Calculated properties

Task: estimate the r2SCAN result for monoclinic ordered YTa0.5Nb0.5O4 (C2) (+3% [010] uniaxial strain, lateral dimensions fixed).
Answer: theoretical Eg (direct) 4.413 eV

Q: What does vdW-DF-C09 give for monoclinic ordered Sc0.625Al0.375N (Pm)?
A: The hole effective mass (harmonic mean over directions) is 0.424 m_0.

Task: estimate the PBE result for Au7Ag3Sn2Bi3 (P3m1).
Answer: lattice parameter along the a axis 4.641 Å, lattice parameter c 19.14 Å, D_calc 11.94 g/cm^3, mean nearest-neighbour distance 2.869 Å, d_min(Sn–first shell) 2.847 Å and longest center-to-vertex distance in the Sn coordination polyhedron 3.336 Å

Q: What does PET-MAD-S 1.6+D3(BJ) (machine-learned potential) give for In2SeS (P-6m2) (+3% biaxial strain in the (0001) plane, other dimensions held) (remark: without LO-TO splitting)?
A: The top zone-centre optical mode is 263 1/cm.

Experimentally, unstrained CaSO4 (Cmcm) has a highest zone-centre phonon of 1160 cm⁻¹ (Raman).
Task: estimate the PBEsol result for CaSO4 (F-43m) (+1% uniaxial strain along [001], other dimensions held) (remark: doubtful: differences from other cells or methods may come from unequal k-meshes, smearings or other settings; without LO-TO splitting).
Answer: top zone-centre optical mode 1075 1/cm

Q: What does PBE+D3 give for orthorhombic Al3BSb2As2 (Pmm2) (remark: doubtful)?
A: The VRH shear modulus G is 38.99 GPa, the isotropic Young's modulus in the Voigt–Reuss–Hill (VRH) scheme is 97.92 GPa, the isotropic Poisson ratio (VRH) is 0.256, the Vickers hardness (empirical model) is 5.887 GPa, the longitudinal wave velocity of the polycrystalline aggregate is 5.289 km s⁻¹ and the transverse acoustic velocity vT in polycrystalline form is 3.030 km s⁻¹.

Task: estimate the HSE06@PBE result for a freestanding sheet of Ga3TeSeS.
Answer: CBM depth below vacuum 3.55 eV

Task: estimate the HSE06 result for tetragonal Sn3In2O6 (I4/mmm).
Answer: theoretical bandgap 0.90 eV